Simulation summary

Calculations on Nb4CN3 (Pm) (-1.5% biaxial strain in the (100) plane, other dimensions held) with DFT (LDA) yield a theoretical band gap of 0.00 eV. Calculations on PtVGeSi (Pm) (+3% biaxial strain in the (001) plane, other dimensions held) with DFT (LDA) yield a theoretical band gap of 0.00 eV. With DFT-PBE, we obtain for ordered IrGe0.25Si0.75 (Pmc2_1) a theoretical band gap of 0.00 eV. With vdW-DF2, we obtain for Mg3CdZn4O8 (Pm) (+2.4% biaxial strain in the (001) plane, other dimensions held) a theoretical band gap of 1.55 eV. In the lab, unstrained Na2SrGeS4 (trigonal) shows a band gap of 3.8 eV. With HSE06@PBE, we obtain for Na2SrGeS4 (I-42m) (-1.5% uniaxial strain along [001]) a theoretical band gap of 3.67 eV. As measured, unstrained MgSiN2 (wurtzite-type superstructure, orthorhombic, Pna21) has a band gap of 5.6 eV (powder, X-ray absorption and emission spectroscopy). With HSE06@PBE, we obtain for orthorhombic magnesium silicon nitride (-1% uniaxial strain along [100]) a theoretical band gap of 5.41 eV. Calculations on NbGeSb (P4/nmm) (+1.5% uniaxial strain along [110]) with AM05 yield a theoretical band gap of 0.00 eV. Calculations on Ba2PCl (R-3m) (+0.8% uniaxial strain along [11-20]) with revPBE+D3(BJ) yield a theoretical band gap of 1.26 eV. With HSE06@PBE, we obtain for KLaZr2O6 (Pmm2) a theoretical band gap of 5.27 eV. Measurements on unstrained SiO2 (amorphous) find a band gap of 8.9 eV (approximate). With mBJ, we obtain for SiO2 (Fd-3m) (+2.4% uniaxial strain along [111]) a theoretical band gap of 8.55 eV. Calculations on AlTaO4 (P-4m2) with DFT-PBE yield a theoretical band gap of 3.00 eV. Calculations on Sr3HfZr2O9 (P4/mmm) with DFT-HSE06 yield a theoretical band gap of 4.94 eV.